Q: What does HSE06@PBE give for BeSO₄ (space group I4̄)?
A: The theoretical Eg (direct) is 9.216 eV.

Q: What does SCAN give for parascandolaite (KMgF₃)?
A: The theoretical Eg (direct) is 8.676 eV.

Q: What does PBE0@PBE give for fluorite CdF₂ (under 3 GPa)?
A: The theoretical Eg (direct) is 6.508 eV.
In the lab, CdF2 (Fm-3m) at ambient pressure shows a smallest direct gap of 8.7 eV.

Task: estimate the PBE0@PBE result for CaMg₂Sb₂ (space group P3̄m1).
Answer: theoretical Eg (direct) 2.626 eV